Calculated properties

formula & space group & system & measured & theory & volume [Å³/atom] \\
\hline
tetragonal Rh₂RuCuSc₈ & I4/mmm & - & - & r²SCAN & 19.9 \\
TaSn & No. 139 & - & - & HISS & 22.1 \\
HfSn$_2$S$_6$ & No. 148 & - & - & rVV10 & 23.6 \\
Pb$_3$SiGe$_4$ & No. 38 & - & - & N12 & 29.0 \\
SrPb5S6 & C2/m & - & - & r²SCAN & 26.9 \\
AgCuAl$_2$O$_4$ & No. 187 & (0001) in-plane biaxial strain of -0.5% & - & rMS-RPBEl & 10.7 \\
Ti2AlC & R-3m & - & - & rev-vdW-DF2 & 14.0 \\
BaAu$_3$Ga$_2$ & No. 191 & - & - & MACE-MPA-0 (machine-learned potential) & 22.4 \\
Hf$_2$P$_2$Se & No. 164 & - & - & r²SCAN & 21.1 \\
cubic perovskite SrFeO$_3$ & - & - & - & MS-PBEl & 11.5 \\
GeI2 & R-3m & - & GeI2 (P-6m2): volume 32.94 Å³/atom (diffraction) & LDA & 33.4 \\
ordered CaAs$_{0.5}$P$_{3.5}$ & No. 1 & - & - & PET-OMAD-S (machine-learned potential) & 22.9 \\
CsLiHgSe2 & I-4m2 & - & - & MS1 & 29.4 \\
AlB2-type YB2 & P6/mmm & - & volume 11.98 Å³/atom (diffraction) & r²SCAN-L & 12.0 \\
NaLiZnS$_2$ & No. 156 & - & - & LDA+U & 16.8 \\
MgAl$_2$O$_4$ spinel & - & - & volume 9.45 Å³/atom (diffraction) & PBEsol & 9.5 \\